{"formula": "Al8Ag7TlS16", "sg": "P1", "case": "non-spin-polarized", "xc": "DFT-r2SCAN", "formation energy [eV per atom]": -0.90}
{"formula": "tetragonal gamma-AlLiO2", "xc": "DFT-HSE06", "calculated least direct gap [eV]": 6.55}
{"formula": "orthorhombic CrDyO3", "xc": "DFT-HSE06", "remark": "4f levels left out", "calculated band gap [eV]": 4.42, "observed": "band gap = 3.28 eV (powder, UV-Vis diffuse reflectance)"}
{"formula": "Y4Mg3In", "sg": "Im-3m", "xc": "DFT-r2SCAN", "calculated band gap [eV]": 0.00}
{"formula": "Ga2Mg2SeS4", "sg": "P-3m1", "xc": "r2SCAN+rVV10", "formation energy [eV per atom]": -1.16}
{"formula": "CaRb2Br4", "sg": "I4/mmm", "xc": "r2SCAN+rVV10", "magnetic moment [μB per atom]": 0.00}
{"formula": "AlMgSi", "sg": "Pnma", "xc": "DFT-r2SCAN", "bulk modulus [GPa]": 74}
{"formula": "ordered Mg0.5Hg0.5O", "sg": "R-3m", "xc": "G₀W₀@r2SCAN (with r2SCAN's spin-orbit coupling added)", "calculated least direct gap by G0W0 with spin-orbit coupling [eV]": 3.98, "calculated excess of the least direct gap over the band gap by G0W0 with spin-orbit coupling [eV]": 0.55}
{"formula": "wurtzite GaN", "sg": "P63mc", "case": "interstitial Fe", "xc": "r2SCAN, against HSE06's band edges", "defect's donor level, below the conduction-band bottom [eV]": 0.25, "defect's deepest level, from the nearer band edge [eV]": 1.45}
{"formula": "Sc4AuGa3", "sg": "Pm", "case": "(001) surface", "xc": "r2SCAN+rVV10", "surface energy [J/m²]": 1.26}
{"formula": "Ir2Mn", "sg": "I41/amd", "xc": "DFT-r2SCAN", "mean energy of a set of vacancies [eV]": 2.07}
{"formula": "Gd4Mo4O11", "sg": "Pbam", "case": "(010) surface", "xc": "r2SCAN+U", "adsorption energy of H on an anion [eV]": -0.20}